crystal; symmetry; observed; theory; remark; atomic volume [A^3/atom]
BiTeCl; No. 186; -; r2SCAN+D3(BJ); -; 33.1
YScIn2N4; No. 12; -; DFT-PBEsol; -; 12.6
HfTi2Ni3Sn3; No. 44; -; SevenNet-0 (machine-learned potential); -; 18.1
fcc Fe; -; volume = 11.58 Å³/atom (diffraction); PET-OMat-S (machine-learned potential); -; 10.3
InGaAl2O6; No. 146; -; vdW-DF-cx; -; 10.0
Ag4AlGa3Se4Te4; No. 5; -; DFT-PBEsol; -; 27.0
AgCrSeTe; No. 8; -; DFT (LDA); -; 21.6
CuAl4; No. 71; -; DFT-PBEsol; -; 15.1
Ru3Al2Si; No. 164; -; PW91; -; 13.2
CuNiRh4S8; No. 216; -; PET-OMat-S (machine-learned potential); -; 16.8
In2TeSe; No. 123; -; DFT (r2SCAN); -; 27.8
MgZn3O4; No. 221; -; DFT (r2SCAN); -; 9.7
PdNiGe2; No. 11; -; DFT-PBE; -; 15.2
CdZn4SSe4; No. 44; -; Stillinger-Weber (force field); -; 23.1
Pb2TeS; No. 123; -; DFT-PBE; -; 31.5
Ga4Sb3As; No. 215; -; DFT-PBEsol; -; 27.2
CsNaH2O2; No. 6; -; SevenNet-0 (machine-learned potential); -; 19.3
HfSnSe3S; No. 1; -; MACE-MPA-0 (machine-learned potential); doubtful: it relaxed to a cell whose proportions differ from the given one's by over 8%; 23.7
TiOBr; No. 59; volume = 18.77 Å³/atom (diffraction); DFT (LDA); -; 16.9
zinc-blende ScN; -; ScN (Fm-3m): volume = 10.94 Å³/atom (diffraction); DFT-PBE; -; 14.7
HfZrSe2Te2; Pm; -; PBE+D3(BJ); -; 26.5
CsPbBr2Cl; P4/mmm; -; DFT-PBE; -; 41.5
MnP-type NiSi; -; volume = 12.15 Å³/atom (diffraction); PET-OMat-S (machine-learned potential); -; 12.1
HgZnSSe; No. 156; -; SevenNet-l3i5 (machine-learned potential); -; 25.3